HSE06+D3(BJ) predicts that GeAsSe in Pnna (+0.75% biaxial strain parallel to (001)) has a calculated E$_{g}$^dir of 2.378 eV.

vdW-DF2 predicts that Si in C2/m has a cell volume per atom of 23 A^3/atom. Experiment gives Si (Fd-3m) a volume of 20.02 Å³/atom (300 K, diffraction).

r2SCAN predicts that CsCl-type HgCa in Pm$\bar{3}$m has a cell volume per atom of 26 A^3/atom.

PBEsol predicts that fergusonite NbYO$_{4}$ in C2/c ([100]–[010] shear strain: +1.12%) has a calculated E$_{g}$^dir of 3.724 eV. In experiments on unstrained NbYO4 (monoclinic fergusonite, C2/c), the band gap is 4.55 eV (powder, UV-vis diffuse reflectance).

SCAN predicts that Sn$_{6}$GeSi$_{5}$ in P3m1 (remark: doubtful: it includes the strain energy of another functional's geometry) has an E$_{form}$ of 0.2 eV per atom.

HSE06 gives In2Ga3As5 in Cm a calculated band gap of 0.8 eV. In the lab, Ga0.6In0.4As (alloy, F-43m) shows a band gap of 0.9 eV (polycrystal, direct, n-type, extrapolated to 0 K, optical absorption).

r2SCAN predicts that In$_{3}$PAsSb in P3m1 has a theoretical density of 5.329 g cm⁻³, a mean NN distance of 2.634 Å, an a-axis length of 4.376 Å, a c lattice constant of 43.00 Å and an average distance from the In site to its 4 nearest neighbors of 2.685 Å.

LDA predicts that Cd$_{2}$PbK$_{2}$Te$_{4}$ in C2/m (uniaxially strained by +2% along [100]) has a calculated E$_{g}$^dir of 1.154 eV.

PET-OMat-S (machine-learned potential) gives ordered Mg$_{0.2}$Hg$_{0.8}$Se$_{0.2}$Te$_{0.8}$ in Imm2 a polycrystalline shear modulus in the Voigt-Reuss-Hill approximation of 13.63 GPa, an isotropic Young's modulus in the Voigt–Reuss–Hill (VRH) scheme of 36.11 GPa, a ν$_{H}$ of 0.325, a longitudinal acoustic velocity (polycrystalline average) of 2.790 km s⁻¹, a shear sound speed (polycrystalline) of 1.422 km s⁻¹ and a θ$_{D}$ from elastic constants of 145.2 K.

PBEsol predicts that Ag$_{2}$Co$_{5}$Ir in Amm2 (uniaxially strained by +1% along [001]) has a maximum first-shell bond length around cobalt of 2.708 Å and a mean transverse normal strain of -0.382 %.

vdW-DF predicts that AsSI in P$\bar{1}$ has a m$_{e}$* of 0.51 m₀.

PBEsol predicts that CrV$_{2}$ZrC$_{4}$ in R3m has a magnetization M of 0.1 μB per atom.

r2SCAN predicts that In5GaSb5As in P3m1 has a cell volume per atom of 33 A^3/atom.

MACE-MPA-0 (machine-learned potential) gives MnCd$_{3}$S$_{3}$Se in Amm2 (+2% biaxial strain parallel to (001)) a cell volume per atom of 26 A^3/atom.

PBEsol gives Ir$_{2}$BC$_{3}$ in Fmm2 a theoretical density of 13.51 g cm⁻³, a mean NN distance of 1.758 Å, an a-axis length of 5.356 Å, a unit cell dimension b of 9.365 Å, a c lattice constant of 8.457 Å and an average distance from the Ir site to its 4 nearest neighbors of 2.254 Å.

PBEsol predicts that PtPd$_{4}$Mn in C2/m (+1% biaxial strain parallel to (001)) has an a-axis length of 4.786 Å, a unit cell dimension b of 8.276 Å, a c lattice constant of 4.708 Å, a theoretical density of 12.79 g cm⁻³, a mean NN distance of 2.723 Å and a shortest Pt–neighbor distance in the first coordination shell of 2.724 Å.

HSE06+D3 gives Bi$_{2}$Se$_{2}$Te in R3m (+3% equibiaxial strain in (0001), other strain components zero) a calculated band gap of 0.8 eV. As measured, unstrained Bi2Se2Te (alloy, R-3m) has a band gap of 0.25 eV (ARPES at 10-80 K).

HISS gives TaTiO$_{4}$ in P2/c a largest local magnetic moment (spin contribution) of 0.786 μB.

rVV10 gives C$_{18}$H$_{10}$Cl$_{2}$ in P$\bar{1}$ (at p = 3 GPa) (remark: doubtful) a m$_{e}$* of 4.62 m₀.

B3PW91 gives scheelite-type MoBaO$_{4}$ in I4$_{1}$/a (+3% biaxial strain parallel to (001)) a calculated E$_{g}$^dir of 5.963 eV. In the lab, unstrained MoBaO4 (I41/a) shows a band gap of 4.43 eV (Urbach fit of absorption edge).

PET-OMAD-S (machine-learned potential) gives AlPdCl$_{6}$ in P$\bar{1}$ a B$_{0}$ of 37 GPa.

PBEsol+DMFT gives Mn$_{3}$SiTe$_{4}$ in I$\bar{4}$2m (remark: not the ground state) a largest screened d-shell local moment in the paramagnetic phase of 3.966 μB and a highest instantaneous on-site magnetic moment of the d electrons of 4.028 μB.

PBEsol predicts that CrRbSe$_{2}$ in R$\bar{3}$m (keeping the CsCrSe$_{2}$ lattice) has a largest local magnetic moment (spin contribution) of 3.026 μB, a MCA energy (positive for easy-axis anisotropy) of 0.010 meV/atom, a uniaxial magnetocrystalline anisotropy constant K$_{u}$ (positive for easy axis) of 0.065 MJ/m³ and an orbital magnetic moment of the most magnetic element of 0.001 μB.

PET-OMat-S (machine-learned potential) gives CoMo$_{4}$Nb in F$\bar{4}$3m (remark: not the ground state; without LO-TO splitting) an ω$_{max}$(Γ) of 318 cm^-1.

PBEsol predicts that Ga$_{4}$Al$_{3}$N$_{4}$P$_{3}$ in Imm2 has an E$_{form}$ of -0.5 eV per atom.

GW (G0W0@HSE06) gives Al$_{4}$Sc$_{2}$InN$_{7}$ in R3m (-2% biaxial strain parallel to (0001)) a calculated band gap of 2.9 eV.

SG4 gives Al$_{2}$RhRu$_{2}$Nb in P4mm a density of states within about 0.2 eV of the Fermi energy of 0.496 states/eV per atom.

DD-r2SCANH predicts that CHN$_{5}$O$_{3}$ in Cc (uniaxially strained by -0.8% along [001]) has a calculated E$_{g}$^dir of 7.108 eV.

LDA predicts that Ag$_{5}$Cr in C2/m has a magnetization M of 0.0 μB per atom.

HSE06 predicts that Bi$_{3}$Pd$_{8}$Sr$_{4}$Sb in Fmm2 has a calculated band gap of 0.0 eV.

EV93 gives ZrS$_{3}$ in Cmcm (uniaxially strained by +1.5% along [001]) a calculated E$_{g}$^dir of 1.384 eV. Measurements on unstrained ZrS3 (ZrSe3 type, P21/m) find a smallest direct gap of 2.57 eV (single crystal, E perpendicular to b, optical absorption).

HSE06 gives Fe$_{3}$Ta$_{2}$Nb in P4/mmm (remark: doubtful: it includes the strain energy of another functional's geometry) an E$_{form}$ of 0.2 eV per atom.